orthorhombic iridium cobalt nickel silicide (IrCoNiSi6) (#44) / DFT (PBEsol) / E_f -0.55 eV atom⁻¹
rhombohedral niobium sulfide (NbS2) (#166), (0001) in-plane biaxial strain of +2.4% / SCAN+rVV10 / electronic density of states near the Fermi level (within about 0.2 eV) 0.679 states/eV per atom / Fermi-surface average of vF 4.184 10⁵ m/s
SnTe2 (P63mc) / HSE06 hybrid DFT / electronic density of states near the Fermi level (within about 0.2 eV) 0.219 states/eV per atom
hexagonal scandium gallium nitride (Sc3GaN4) (#187) / DFT (PBEsol) / theoretical VBM–CBM gap 1.26 eV
B2 CoGa (Pm-3m), +3.6% uniaxial strain along [001] / PET-OMAD-S (machine-learned potential) / volume per atom 11.5 Å³ per atom [observed: unstrained CoGa (Pm-3m): volume 11.98 Å³/atom (diffraction)]
trigonal hafnium molybdenum selenide (HfMo2Se8) (#164) / r²SCAN+D3(BJ) / lattice parameter a 7.530 Å / unit-cell parameter c 6.342 Å / theoretical density 5.343 g/cm^3 / avg. NN distance rNN 2.323 Å
LaMnCuP2 (F222) / MACE-MPA-0 (machine-learned potential) / E_f -0.83 eV atom⁻¹
trigonal lead beryllium zinc selenide (PbBeZnSe3) (#156) / PET-OMat-S (machine-learned potential) / minimum optical phonon frequency ω_min at the Γ point (imaginary modes negative) 22.84 cm^-1
tetragonal strontium tin oxide (SrSnO3) (#127) / r2SCAN meta-GGA / median of the energy distribution of optical transitions 9.596 eV
MgSiO3 post-perovskite / r2SCAN meta-GGA / median of the energy distribution of optical transitions 14.44 eV
M'-YTaO4 / r2SCAN meta-GGA / E_f -3.60 eV atom⁻¹ [observed: formation enthalpy -2067 kJ/mol (M' monoclinic, powder, 298 K, oxide melt solution calorimetry with literature oxide enthalpies)]
TaF3Cl (Pm-3m) / LAK / electronic density of states near the Fermi level (within about 0.2 eV) 0.392 states/eV per atom
rhombohedral CaBiSeS (#160) / PET-OMat-S (machine-learned potential) / E_f -0.94 eV atom⁻¹
BaLiSeF (P4/nmm) / r²SCAN-L / theoretical VBM–CBM gap 3.51 eV
layered LiCrO2, uniaxial ε_[0001] = +1.6%, ε⊥ = 0 / HSE03 (remark: not the ground state) / highest spin magnetic moment among all atomic sites 2.870 Bohr magnetons [observed: unstrained LiCrO2 (R-3m): ordered moment 2.68 μB (for Cr, give or take 0.13)]
Pt6AlIn (I4/mmm) / LAK / electronic density of states near the Fermi level (within about 0.4 eV) 0.611 states/eV per atom
C6H7N3O3 (P21/c), -0.8% biaxial strain in the (001) plane / RS-DDH / theoretical smallest direct gap 5.779 eV
monoclinic Fe-Co-Pt compound Fe9CoPt2 (#12) / EAM (force field) (remark: without LO-TO splitting) / ω_max(Γ) 323 cm^-1
orthorhombic V-Pd-Au compound VPd2Au (#63) / MS-B86bl (remark: not the ground state) / electronic density of states near the Fermi level (within about 0.2 eV) 0.766 states/eV per atom / spin polarization near the Fermi level 64.66 % / highest spin magnetic moment among all atomic sites 1.737 Bohr magnetons
orthorhombic Cu3AsSeS3 (#38) / HSE06 hybrid DFT (remark: doubtful: it includes the strain energy of another functional's geometry) / ΔE vs. Cm order 2.407 meV/atom
monoclinic C5FeS5 (#15), at p = 6 GPa / r²SCAN+rVV10 / minimum optical phonon frequency ω_min at the Γ point (imaginary modes negative) 32.02 cm^-1
hexagonal indium aluminum sulfide (InAlS3) (#194) / PET-MAD-S 1.6 (machine-learned potential) / minimum optical phonon frequency ω_min at the Γ point (imaginary modes negative) -70.54 cm^-1
L10 NiFe / HISS (remark: doubtful: it includes the strain energy of another functional's geometry) / ΔE (vs. P42/mmc phase) 34.25 meV/atom
tetragonal yttrium titanium arsenide (YTi2As3) (#139) / r2SCAN meta-GGA / volume per atom 19.8 Å³ per atom
SnSi5N8 (I-4), on the lattice of GeSi5N8 / DFT (PBEsol) / static dielectric constant κ 11.3
tetragonal AgAlSiS4 (#82) / PET-OMAD-S (machine-learned potential) / volume per atom 21.3 Å³ per atom
TaRuCo2 (P4/mmm), +2.4% uniaxial strain along [100] / DFT (PBEsol) (remark: without LO-TO splitting) / ω_max(Γ) 240 cm^-1
ZrScGa4 (P6/mmm) / r²SCAN+SOC / volume per atom 17.4 Å³ per atom
monoclinic cobalt gallium tin germanide (Co3Ga2SnGe) (#15), spin-restricted / DFT (PBEsol) / electronic density of states near the Fermi level (within about 0.4 eV) 0.625 states/eV per atom / E − E(FM start) 0.62 meV per Co atom
CS2 (P42/mnm), +1.5% biaxial strain in the (001) plane / rVV10 (remark: doubtful) / mh* (harmonic average over directions) 1.178 m_e
PuF3 (P63/mmc), +2.4% uniaxial strain along [11-20] / PBEsol+U / highest spin magnetic moment among all atomic sites 4.408 Bohr magnetons
orthorhombic Ru-Co-Ni compound RuCo4Ni3 (#25) / DFT (PBEsol) / vL (polycrystal) 6.480 km s⁻¹ / polycrystalline shear wave velocity 3.598 km s⁻¹ / elastic Debye temperature θD 540.6 K